First-principles data

Task: estimate the r2SCAN result for Sr6BiO8 (Fm-3m).
Answer: V/N 17.9 Å³ per atom

Task: estimate the HSE06 result for Ag2ZnSiTe4 (I-4).
Answer: V/N 30.1 Å³ per atom

Task: estimate the r2SCAN result for alpha-MnTe.
Answer: V/N 24.5 Å³ per atom
In the lab, it shows a volume of 25.25 Å³/atom (diffraction).

Task: estimate the r2SCAN result for RuSb3O7 (C2).
Answer: V/N 13.6 Å³ per atom

Q: What does PBE0 give for MgTiF6 (Fm-3m)?
A: The V/N is 14.2 Å³ per atom.

Task: estimate the r2SCAN result for AgMg2AlSe4 (I-42m).
Answer: V/N 25.4 Å³ per atom

Q: What does r2SCAN+rVV10 give for Zn2As2O7 (C2/c)?
A: The V/N is 12.1 Å³ per atom.

Q: What does PBEsol give for MnP-type WP (Pnma)?
A: The V/N is 14.3 Å³ per atom.
When it is measured, the volume is 14.39 Å³/atom (diffraction).